PtSn<sub>3</sub>S<sub>8</sub> (P4<sub>3</sub>32) | HSE06+D3 | volume: 21.4 Å3/atom
LaMg<sub>2</sub>VN<sub>4</sub> (P3<sub>1</sub>21) | r2SCAN | volume: 13.6 Å3/atom
CaCoGe (P4/nmm) | r2SCAN | volume: 19.1 Å3/atom
Li<sub>4</sub>MoO<sub>5</sub> (I4) | r²SCAN+U | volume: 8.9 Å3/atom; vs lab value: Li4MoO5 (P-1): volume = 8.91 Å³/atom (diffraction)
BaBe<sub>3</sub>O<sub>4</sub> (P6<sub>3</sub>22) | r2SCAN | volume: 10.8 Å3/atom
K2NaFeF6 (Fm-3m) | r2SCAN | volume: 14.2 Å3/atom
ordered Mg<sub>0.25</sub>Cd<sub>0.75</sub>SiP<sub>2</sub> (Cc) | HSEsol | volume: 20.8 Å3/atom
Fe4O5 (Cmcm) | r²SCANh | volume: 9.8 Å3/atom; vs lab value: volume = 9.94 Å³/atom (diffraction)
ScGaO<sub>3</sub> (R3m) | r2SCAN | volume: 11.0 Å3/atom
FeNi9 (P4/m) | r2SCAN | volume: 10.6 Å3/atom
ZrNbO<sub>3</sub>N (P2<sub>1</sub>) | HSE06 | volume: 11.2 Å3/atom
ordered Rb<sub>2</sub>Mg<sub>1.5</sub>Hg<sub>1.5</sub>Te<sub>4</sub> (I222) | r²SCAN+rVV10 | volume: 35.7 Å3/atom
Hf<sub>6</sub>MoN<sub>7</sub> (R-3) | r2SCAN | volume: 11.4 Å3/atom
Zr<sub>2</sub>N<sub>2</sub>Te (P-3m1) | HSE06 | volume: 16.5 Å3/atom
Ta<sub>4</sub>ReSi<sub>3</sub> (I4/mcm) | r2SCAN | volume: 15.3 Å3/atom
CsCaWReO<sub>8</sub> (P2/c) | r2SCAN | volume: 16.2 Å3/atom
wurtzite Ge<sub>0.5</sub>Si<sub>0.5</sub> (P6<sub>3</sub>mc) | r²SCAN+rVV10 | volume: 21.1 Å3/atom
Rb<sub>2</sub>PtC<sub>2</sub> (P4<sub>1</sub>22) | r2SCAN | volume: 26.2 Å3/atom; vs lab value: Rb2PtC2 (P-3m1): volume = 26.08 Å³/atom (diffraction)
Cs2Ba2Mg7Ga4F24 (Fd-3m) | r2SCAN | volume: 14.1 Å3/atom
ZnAlSbTe (R3m) | r²SCAN+rVV10 | volume: 28.7 Å3/atom
NaAg3Ti2Se6 (P1) | r²SCAN+rVV10 | volume: 21.6 Å3/atom
Ta<sub>2</sub>Tl<sub>2</sub>CS<sub>2</sub> (R-3m) | vdW-DF3-opt2 | volume: 19.7 Å3/atom
ZrO(SeO<sub>3</sub>) (P2<sub>1</sub>2<sub>1</sub>2<sub>1</sub>) | r²SCAN+D4 | volume: 15.0 Å3/atom
Li<sub>2</sub>Zr<sub>2</sub>N<sub>3</sub> (R-3m) | r2SCAN | volume: 10.7 Å3/atom
GeNb<sub>9</sub>O<sub>9</sub>Cl<sub>20</sub>F (Cm) | r2SCAN | volume: 21.9 Å3/atom
CsSc<sub>2</sub>TaO<sub>6</sub> (R-3) | r2SCAN | volume: 18.3 Å3/atom
Ca<sub>2</sub>Hf<sub>5</sub>O<sub>12</sub> (P1), spin polarisation off | HSE06 | volume: 12.5 Å3/atom
CaP<sub>3</sub>NOF<sub>18</sub> (P1) | r²SCAN+rVV10 | volume: 13.8 Å3/atom
half-Heusler MgAuSn | r2SCAN | volume: 22.2 Å3/atom; vs lab value: volume = 21.95 Å³/atom (diffraction)
CuBe (Pm-3m) | r2SCAN | volume: 9.6 Å3/atom; vs lab value: volume = 9.82 Å³/atom (diffraction)
Co<sub>4</sub>Rh<sub>2</sub>O<sub>9</sub> (P-3c1) | r2SCAN | volume: 9.2 Å3/atom
RbMn<sub>4</sub>O<sub>8</sub> (Cm) | r2SCAN | volume: 10.9 Å3/atom